DFT results

La2FeGa8 (space group P4/mmm); PBE; largest spin moment on one atom: 1.410 μB
MnGeO3 (manganese metagermanate) (space group R3c); PBEsol+U (remark: not the ground state); largest spin moment on one atom: 4.630 μB [measured: MnGeO3 (orthorhombic, Pbca): ordered moment = 4.27 μB (for Mn, 1.1 K, Mn II site)]
La2MnSbO7 (space group Imma); r²SCAN; largest spin moment on one atom: 3.840 μB
CoFe2O4 (cobalt ferrite) (space group Fd-3m), +1% biaxial strain in the (001) plane; LAK; largest spin moment on one atom: 4.168 μB
Ca5Co2Cd (space group I4/mcm); PBE; largest spin moment on one atom: 1.250 μB
Mn3Sn (space group P6_3/mmc); PBEsol; largest spin moment on one atom: 1.657 μB [measured: ordered moment = 3 μB (for Mn, by neutron diffraction)]
perovskite potassium nickel trifluoride (space group Pm-3m); PBEsol; largest spin moment on one atom: 1.539 μB [measured: ordered moment = 2.2 μB (cubic, for Ni, 4.2 K)]
Ca3Ru2NiO9 (space group Cmcm); r²SCAN; largest spin moment on one atom: 1.740 μB
MnZnO3 (space group R32); LDA; largest spin moment on one atom: 2.478 μB
HfNb2Fe2Al6 (space group Pmmn); PBE; largest spin moment on one atom: 1.700 μB
CaNi2O3 (space group Immm); PBE+U; largest spin moment on one atom: 1.760 μB
YW2VO8 (space group P2/c); PBE+U; largest spin moment on one atom: 1.970 μB
Ba2NiB6O12 (space group R-3); PBE; largest spin moment on one atom: 1.627 μB
Bi2FeAlO6 (space group R3); LAK (remark: not the ground state); largest spin moment on one atom: 4.134 μB
NaTiSSe (space group Pmm2), +3% biaxial strain in the (001) plane; HSE06; largest spin moment on one atom: 0.963 μB
Ca2ZrRuO6 (space group P4/mmm); PBEsol (remark: not the ground state; doubtful); largest spin moment on one atom: 0.368 μB
GdPd2P2 (space group I4/mmm); PBE; largest spin moment on one atom: 6.898 μB
BaSrNiO3 (space group Imm2), at 3 GPa; PBE; largest spin moment on one atom: 0.081 μB
Sc2BiFeO6 (space group R3), +3% biaxial strain in the (11-20) plane; LDA; largest spin moment on one atom: 4.063 μB
CoAl2O4 (space group Fd-3m), +3.6% biaxial strain in the (001) plane; PBE+U; largest spin moment on one atom: 2.732 μB [measured: unstrained CoAl2O4 (spinel, Fd-3m): ordered moment = 1.9 μB (for Co, 3 K, neutron powder diffraction)]
Fe2HgF6 (space group P4_2/mnm); PBE+U; largest spin moment on one atom: 3.780 μB
CrVO4-type PVO4 (space group Cmcm), spins ferromagnetic; PBEsol; largest spin moment on one atom: 1.869 μB [measured: PVO4 (Cmcm): ordered moment = 0.8 μB (for V, 2 K, neutron powder diffraction)]
double perovskite Ca2FeOsO6; PBE+U; largest spin moment on one atom: 4.210 μB
Fe2OF3 (space group Cmcm), +1% biaxial strain in the (001) plane, other dimensions held; LDA+U (remark: not the ground state); largest spin moment on one atom: 4.059 μB